| Formula | Space group | Case | Theory | Remark | Result | measured |
|---|---|---|---|---|---|---|
| SbMnO₃ | I4mm, No. 107 | - | rev-vdW-DF2 | - | E_form -1.46 eV/atom | - |
| ferroelectric LiTaO3 | R3c | - | SevenNet-0 (machine-learned potential) | - | E_form -2.75 eV/atom | formation enthalpy -1416 kJ/mol (rhombohedral, powder, 298 K, oxide melt solution calorimetry with thermochemical cycle) |
| InAlAsSb | Pmm2, No. 25 | at 2 GPa | DFT (PBEsol) | - | average volume per atom 22.0 Å3/atom | - |
| CsCoAsO₄ | Pna2₁, No. 33 | - | PBE+U | - | average volume per atom 19.0 Å3/atom | - |
| cubic molybdenum monocarbide | - | - | DFT (PBE) | - | DOS near EF (about ±0.2 eV) 0.645 states/eV per atom; ⟨vF⟩ 5.786 10⁵ m/s; polycrystalline shear modulus in the Voigt-Reuss-Hill approximation 159.6 GPa; E_VRH 413.0 GPa; stiffness matrix element C11 660.3 GPa; stiffness matrix element C12 171.7 GPa | - |
| Hg₄SSe₂Te | P3m1, No. 156 | - | HSE03 | - | theoretical band gap Eg 0.00 eV | - |
| SnTi2CGe2 | P3m1 | - | rev-vdW-DF2 | - | mass per unit volume 5.421 g/cm^3; nearest-neighbor distance averaged over all atoms 2.327 angstrom; unit-cell parameter a 3.137 angstrom; cell length c 13.36 angstrom; mean radius of the first coordination shell around the titanium site 2.391 angstrom | - |
| β-silver mercury iodide | - | +2.4% biaxial strain in the (001) plane | PET-OMat-S (machine-learned potential) | - | average volume per atom 40.8 Å3/atom | unstrained Ag2HgI4 (I-4): volume 36.01 Å³/atom (diffraction) |
| MgMnV₄O₈ | Imm2, No. 44 | - | r2SCAN meta-GGA | - | magnetic moment 0.35 Bohr magnetons per atom | - |
| GaNbC2 | P63mc | - | r2SCAN meta-GGA | - | hole effective mass (harmonic mean over directions) 0.662 mₑ | - |
| Ni₄In₇Sb | R3m, No. 160 | +2.4% biaxial strain in the (0001) plane | DFT (PBE) | - | average volume per atom 20.8 Å3/atom | - |
| Li₄GeS₃O | Cmc2₁, No. 36 | - | RPBE | doubtful: it includes the strain energy of another functional's geometry | E_form -1.17 eV/atom | - |
| Zr₂Ti₃N₅ | C2/m, No. 12 | - | rVV10 | doubtful: it includes the strain energy of another functional's geometry | E_form -1.74 eV/atom | - |
| Mn2Fe2N | Cmmm | -2.25% uniaxial strain along [001] | PET-OMat-S (machine-learned potential) | - | average volume per atom 10.3 Å3/atom | - |
| β-silicon nitride | - | -0.8% uniaxial strain along [0001] | DFT (PBE) | - | avg. transverse strain εT 0.142 % | - |
| In₄Al₃GaO₁₂ | R3, No. 146 | - | DFT (PBE) | - | unit-cell parameter a 5.228 angstrom; cell length c 27.32 angstrom; mass per unit volume 6.177 g/cm^3; nearest-neighbor distance averaged over all atoms 1.963 angstrom | - |
| YSc₃InN₅ | Cmcm, No. 63 | - | DFT (PBE) | doubtful | hole effective mass (harmonic mean over directions) 0.431 mₑ | - |
| CsCl-type TiCu | - | - | DFT (PBEsol) | - | average volume per atom 14.1 Å3/atom | TiCu (P4/mmm): volume 14.08 Å³/atom (diffraction) |
| BaPt₅ | P6/mmm, No. 191 | +1.5% biaxial strain in the (0001) plane, other dimensions held | DFT (PBEsol) | - | DOS near EF (about ±0.2 eV) 0.670 states/eV per atom | - |
| BaCaTi₂O₆ | Fm3̄m, No. 225 | -0.75% biaxial strain in the (111) plane | r2SCAN meta-GGA | doubtful: the result may have an error that comes from the set-up or the analysis | me* 0.61 mₑ | - |
| V₄NbN₅ | R3̄m, No. 166 | - | MACE-MPA-0 (machine-learned potential) | - | average volume per atom 9.0 Å3/atom | - |
| Cd₄SnSe₄Te | R3m, No. 160 | - | DFT (PBE) | - | DOS near EF (about ±0.2 eV) 0.143 states/eV per atom | - |
| Al3BiAsSb | P3m1 | - | DFT-LDA | doubtful: the gap is so narrow that the bands may be crossed or inverted | theoretical smallest valence-to-conduction band gap at the same k-point 0.083 eV | - |
| ZnHgSeTe | P3m1 | - | DFT (PBEsol) | - | average volume per atom 28.4 Å3/atom | - |
| Cs₃KAg₂Sb₂ | Pm, No. 6 | - | DFT (PBE) | doubtful | mean clamped-ion dielectric constant 6.925; static refractive index n(0) averaged over directions 2.631 | - |
| Li₂Bi₂Se₃S | Imm2, No. 44 | - | DFT-LDA | - | E_form -0.73 eV/atom | - |
| FeNiO2 | C2/m | - | DFT-LDA | - | maximum atom-resolved spin moment 3.162 μB | - |
| GaSbSe₃ | - | sheet | DFT-LDA | - | hole effective mass (harmonic mean over directions) 0.344 mₑ | - |
| Na2TaNbO6 | R3 | - | DFT (PBEsol) | - | me* 0.61 mₑ | - |
| sodium lanthanum titanate (NaLaTi₂O₆) | I4̄2m, No. 121 | -2.4% biaxial strain in the (100) plane | DFT (PBEsol) | - | average volume per atom 11.1 Å3/atom | - |
| BaMn₂Sb₂ | I4/mmm, No. 139 | +2.4% uniaxial strain along [110] | DFT (PBE) | not the ground state | theoretical band gap Eg 0.00 eV | unstrained BaMn2Sb2 (tetragonal ThCr2Si2-type, I4/mmm): band gap 0.41 eV (four-probe electrical resistivity) |
| Cd4ZnSeS4 | Cm | +1.2% uniaxial strain along [010] | DFT (PBEsol) | - | theoretical smallest valence-to-conduction band gap at the same k-point 0.960 eV | - |